| Crystal | Symmetry | Case | measured | Functional | Remark | Result |
|---|---|---|---|---|---|---|
| CaGa4 | I4/mmm | (100) surface, 10.8 Å film | - | DFT (LDA) | doubtful | DOS near EF (about ±0.2 eV) 0.350 states/eV per atom |
| HfMn₄As₂(100) surface | #136 | 10.4 Å film | - | DFT (r2SCAN) | - | DOS near EF (about ±0.2 eV) 0.742 states/eV per atom; spin polarization near the Fermi level -10.05 %; max. atomic spin moment ms 3.842 Bohr magnetons |
| AlB2-type CrB₂ | - | - | ordered moment 0.5 μB (for Cr, in a cycloidal order, by neutron scattering, on a very thin sample) | DFT-PBEsol | - | DOS near EF (about ±0.2 eV) 0.850 states/eV per atom; Fermi velocity averaged over the Fermi surface 2.663 10⁵ m/s; spin polarization near the Fermi level 57.51 %; max. atomic spin moment ms 0.631 Bohr magnetons |
| MoRuNi | #11 | - | - | hybrid DFT (HSE06) | - | DOS near EF (about ±0.2 eV) 0.512 states/eV per atom |
| Ca₃Y(001) surface | #129 | 21.5 Å film | - | DFT-PBEsol | - | DOS near EF (about ±0.2 eV) 1.286 states/eV per atom |
| TiCo₆Sn₆(101̄1) surface | #191 | 12.0 Å film | - | BEEF-vdW | doubtful | DOS near EF (about ±0.2 eV) 0.955 states/eV per atom; spin polarization near the Fermi level -18.75 %; max. atomic spin moment ms 1.144 Bohr magnetons |
| Rh2Ni3 | Immm | (001) surface, 6.4 Å film | - | DFT (r2SCAN) | - | DOS near EF (about ±0.2 eV) 1.083 states/eV per atom; spin polarization near the Fermi level -64.54 %; max. atomic spin moment ms 1.123 Bohr magnetons |
| BaMnCoP₂(100) surface | #119 | 7.6 Å film | - | DFT (r2SCAN) | doubtful | DOS near EF (about ±0.2 eV) 0.314 states/eV per atom; spin polarization near the Fermi level 18.82 %; max. atomic spin moment ms 3.575 Bohr magnetons |